Calculated properties

Calculations on InBSb2 (No. 115) with DFT (LDA) yield a shear modulus (VRH average) of 30.22 GPa, an aggregate Young's modulus Y (VRH) of 78.97 GPa, a second-order elastic constant C11 of 102.3 GPa, a second-order elastic constant C12 of 42.46 GPa, a second-order elastic constant C13 of 52.15 GPa and a second-order elastic constant C33 of 117.6 GPa. Experimentally, PbF2 (Fm-3m) has a shear modulus of 22.43 GPa (fluorite, single crystal, 298 K, Hill average of single-crystal constants, resonance), a Young's modulus of 60.6 GPa (β), a C11 of 88.8 GPa (fluorite, single crystal), a C12 of 47.2 GPa (fluorite, single crystal) and a C44 of 24.54 GPa (cubic, single crystal, 300 K). With optB88-vdW, we obtain for beta-plumbous fluoride a shear modulus (VRH average) of 26.36 GPa, an aggregate Young's modulus Y (VRH) of 70.97 GPa, a second-order elastic constant C11 of 112.2 GPa, a second-order elastic constant C12 of 59.39 GPa and a second-order elastic constant C44 of 26.34 GPa. Calculations on vacancy-ordered double perovskite cesium chlorostannate with DFT (PBEsol) yield a shear modulus (VRH average) of 6.15 GPa, an aggregate Young's modulus Y (VRH) of 15.57 GPa, a second-order elastic constant C11 of 17.32 GPa, a second-order elastic constant C12 of 7.97 GPa, a second-order elastic constant C44 of 7.39 GPa and a ν (Hill average) of 0.266. With PET-OMAD-S (machine-learned potential), we obtain for calcite-type scandium orthoborate a shear modulus (VRH average) of 77.30 GPa, an aggregate Young's modulus Y (VRH) of 200.8 GPa, a second-order elastic constant C11 of 328.5 GPa, a second-order elastic constant C12 of 130.7 GPa, a second-order elastic constant C13 of 110.2 GPa and a second-order elastic constant C33 of 196.8 GPa. With DFT (PBEsol), we obtain for ordered Cd0.5Hg0.5Te (No. 115) a shear modulus (VRH average) of 13.56 GPa, an aggregate Young's modulus Y (VRH) of 36.68 GPa, a Γ-point frequency of the computational cell's topmost phonon branch of 147.2 cm⁻¹, an E_mix (ref. CdTe and HgTe, both F-43m) of 4.623 meV/atom, a ν (Hill average) of 0.353 and a longitudinal acoustic velocity (polycrystalline average) of 2.949 km/s. With PET-OMAD-S (machine-learned potential), we obtain for defect chalcopyrite ZnGa2Se4 (I-4) a shear modulus (VRH average) of 26.92 GPa, an aggregate Young's modulus Y (VRH) of 66.20 GPa, a second-order elastic constant C11 of 60.56 GPa, a second-order elastic constant C12 of 27.44 GPa, a second-order elastic constant C13 of 30.66 GPa and a second-order elastic constant C33 of 69.91 GPa. As measured, SnTe (Fm-3m) has a shear modulus of 19.7 GPa (ultrasonic pulse echo) and a Young's modulus of 51.2 GPa (ultrasonic pulse echo). Calculations on α-stannous telluride with DFT (PBEsol) yield a shear modulus (VRH average) of 30.73 GPa, an aggregate Young's modulus Y (VRH) of 75.66 GPa, a second-order elastic constant C11 of 86.69 GPa, a second-order elastic constant C12 of 18.80 GPa, a second-order elastic constant C13 of 35.51 GPa and a second-order elastic constant C33 of 69.08 GPa. Calculations on ordered Mg2Si0.5Ge0.5 (No. 123) with DFT (PBEsol) yield a shear modulus (VRH average) of 43.33 GPa, an aggregate Young's modulus Y (VRH) of 102.7 GPa, a Γ-point frequency of the computational cell's topmost phonon branch of 326.5 cm⁻¹, an E_mix (ref. Mg2Si and Mg2Ge, both Fm-3m) of 0.087 meV/atom, a ν (Hill average) of 0.185 and a longitudinal acoustic velocity (polycrystalline average) of 6.598 km/s. Calculations on NaCl-type magnesium selenide with DFT (PBEsol) yield a shear modulus (VRH average) of 44.79 GPa, an aggregate Young's modulus Y (VRH) of 109.4 GPa, a second-order elastic constant C11 of 128.5 GPa, a second-order elastic constant C12 of 33.74 GPa and a second-order elastic constant C44 of 43.13 GPa. With PET-OMat-S (machine-learned potential), we obtain for SnCuLi2 (No. 216) a shear modulus (VRH average) of 32.38 GPa, an aggregate Young's modulus Y (VRH) of 81.02 GPa, a second-order elastic constant C11 of 74.19 GPa, a second-order elastic constant C12 of 44.31 GPa, a second-order elastic constant C44 of 53.99 GPa and a ν (Hill average) of 0.251. Measurements on AlSb (F-43m) at ambient pressure find a shear modulus of 31.9 GPa, a Young's modulus of 83 GPa (polycrystal, 298 K) and a C12 of 44.27 GPa (single crystal, 300 K). Measurements on AlSb (cubic ZnS structure, F-43m) at ambient pressure find a C44 of 41.6 GPa. Measurements on AlSb (sphalerite, F-43m) at ambient pressure find a C11 of 89.39 GPa (300 K, ultrasonic wave propagation). With DFT (PBEsol), we obtain for aluminium antimonide (AlSb) (under an applied pressure of 4 GPa) a shear modulus (VRH average) of 29.13 GPa, an aggregate Young's modulus Y (VRH) of 76.83 GPa, a second-order elastic constant C11 of 96.54 GPa, a second-order elastic constant C12 of 57.64 GPa and a second-order elastic constant C44 of 38.19 GPa. As measured, GaN (P63mc) has a shear modulus of 118 GPa, a Young's modulus of 290 GPa, a C11 of 390 GPa (wurtzite), a C12 of 145 GPa (wurtzite, single crystal, bulk) and a C13 of 110 GPa (wurtzite, 298 K). With DFT (PBEsol), we obtain for wurtzite GaN (P63mc) a shear modulus (VRH average) of 106.9 GPa, an aggregate Young's modulus Y (VRH) of 270.1 GPa, a second-order elastic constant C11 of 345.2 GPa, a second-order elastic constant C12 of 129.8 GPa and a second-order elastic constant C13 of 94.16 GPa. Calculations on Al2BSb3 (P3m1) with PET-OMAD-S (machine-learned potential) yield a shear modulus (VRH average) of 30.09 GPa, an aggregate Young's modulus Y (VRH) of 77.35 GPa, a second-order elastic constant C11 of 98.20 GPa, a second-order elastic constant C12 of 34.92 GPa, a second-order elastic constant C13 of 36.92 GPa and a second-order elastic constant C33 of 131.5 GPa. With DFT (PBEsol), we obtain for layered LiRhO2 (R-3m) a shear modulus (VRH average) of 51.03 GPa, an aggregate Young's modulus Y (VRH) of 135.5 GPa, a second-order elastic constant C11 of 259.3 GPa, a second-order elastic constant C12 of 122.2 GPa and a second-order elastic constant C13 of 76.06 GPa. Experimentally, Ge (Fd-3m) at ambient pressure has a shear modulus of 56.46 GPa, a Young's modulus of 132 GPa, a C12 of 48 GPa (single crystal, 300 K) and a C44 of 68 GPa (single crystal, 298 K, adiabatic). Experimentally, Ge (diamond, Fd-3m) at ambient pressure has a C11 of 129 GPa and a Poisson's ratio of 0.27 (300 K). Calculations on germanium (Ge) (under an applied pressure of 3 GPa) with PET-OMAD-S (machine-learned potential) yield a shear modulus (VRH average) of 40.22 GPa, an aggregate Young's modulus Y (VRH) of 102.8 GPa, a second-order elastic constant C11 of 115.4 GPa, a second-order elastic constant C12 of 58.36 GPa, a second-order elastic constant C44 of 50.63 GPa and a ν (Hill average) of 0.279. Experimentally, unstrained Mg2Si (Fm-3m) has a shear modulus of 47.6 GPa (single crystal, isotropic average of measured single-crystal elastic constants), a Young's modulus of 110 GPa (resonant ultrasound) and a Poisson's ratio of 0.18. With DFT (PBEsol), we obtain for dimagnesium silicide (Mg2Si) (No. 225) (uniaxial strain ε = +3% along [001]) a shear modulus (VRH average) of 44.77 GPa, an aggregate Young's modulus Y (VRH) of 104.2 GPa, a strain energy of 6.371 meV/atom, a uniaxial stress (tension positive) of 3.207 GPa, a ν (Hill average) of 0.164 and a longitudinal acoustic velocity (polycrystalline average) of 7.510 km/s.